Nb5Rh6Sb6 (niobium rhodium antimonide) (Cm)
functional: r2SCAN
E_form: -0.61 eV per atom

Ba2LaAlO5 (barium lanthanum aluminum oxide) (I4/mcm)
functional: HSE06
E_form: -2.93 eV per atom

Mg2RuSi2 (magnesium ruthenium silicide) (C2/m)
functional: r2SCAN
E_form: -0.37 eV per atom

Pd5RhTe4 (palladium rhodium telluride) (C2)
functional: PBEsol
E_form: -0.36 eV per atom

CdLaPTe (P3m1)
functional: r2SCAN
E_form: -1.13 eV per atom

LaCoO3 (lanthanum cobalt oxide) (P63/mmc), no spin
functional: r2SCAN
E_form: -2.52 eV per atom
lab value: LaCoO3 (R-3c): formation enthalpy = -1232 kJ/mol (powder, 298.15 K, acid solution calorimetry)

scheelite-type lutetium orthovanadate (I41/a)
functional: r2SCAN
E_form: -3.23 eV per atom

SnTa4Nb4O21 (P2/c)
functional: r2SCAN
E_form: -2.89 eV per atom

Ca7La16BeSn8O48 (R3)
functional: HSE06
E_form: -2.87 eV per atom

Sc5Os4In intermetallic (P4/m)
functional: r2SCAN
E_form: -0.47 eV per atom

IrPdSn2 (P-3m1)
functional: r²SCAN+rVV10
E_form: -0.40 eV per atom

YWN3 (yttrium tungsten nitride) (Pna21)
functional: HSEsol
E_form: -1.13 eV per atom

RbTi5N6 (rubidium titanium nitride) (P-3m1)
functional: r2SCAN
E_form: -1.63 eV per atom

CsLa3SnTe3 (cesium lanthanum tin telluride) (P2/m)
functional: r²SCAN+rVV10
E_form: -1.58 eV per atom

BaCu2SnSe4 (P3121)
functional: r²SCAN+rVV10
E_form: -0.86 eV per atom

ZrAlSi (zirconium aluminum silicide) (Cmcm)
functional: r2SCAN
E_form: -0.42 eV per atom

Pt3Sn5Ge (platinum tin germanide) (I-4m2)
functional: r2SCAN
E_form: -0.39 eV per atom

Li3NiFeSc3O8 (C222)
functional: r²SCAN+U
E_form: -2.81 eV per atom

Ca2Al2O5 (dicalcium aluminate) (Ima2)
functional: r2SCAN
E_form: -3.31 eV per atom
lab value: Ca2Al2O5 (phase not stated): formation enthalpy = -704 kcal/mol (298 K)

Hf2CS2 (P-3m1)
functional: r²SCAN+rVV10
E_form: -1.43 eV per atom

LiGaS2 (lithium gallium sulfide) (P-4m2)
functional: r²SCAN+rVV10
E_form: -1.17 eV per atom

Ca(OH)2 (P-3m1)
functional: r2SCAN
E_form: -2.02 eV per atom
lab value: formation enthalpy = -986.59 kJ/mol (298 K)

Ni3IrPt6B (nickel iridium platinum boride) (Cmcm)
functional: r2SCAN
E_form: -0.05 eV per atom

GeNi4P (Pnma)
functional: r2SCAN
E_form: -0.40 eV per atom

AuGa intermetallic (P63/mmc), no spin
functional: r2SCAN
E_form: -0.13 eV per atom

LiAlC (lithium aluminum carbide) (Pnma)
functional: r2SCAN
E_form: -0.23 eV per atom

Mn11RhSe12 (manganese rhodium selenide) (C2/m)
functional: r2SCAN
E_form: -0.85 eV per atom

Na2GeO3 (sodium germanate) (P31)
functional: PBEsol
E_form: -1.76 eV per atom

Hf2RuGe2 (Cmmm)
functional: r2SCAN
E_form: -0.39 eV per atom

As3NaO12Th2 (Cc)
functional: r2SCAN
E_form: -2.42 eV per atom

BLi2NaO3 (P21/m)
functional: r2SCAN
E_form: -2.32 eV per atom

Ga7Se10 (gallium selenide) (I-4)
functional: r²SCAN+rVV10
E_form: -0.64 eV per atom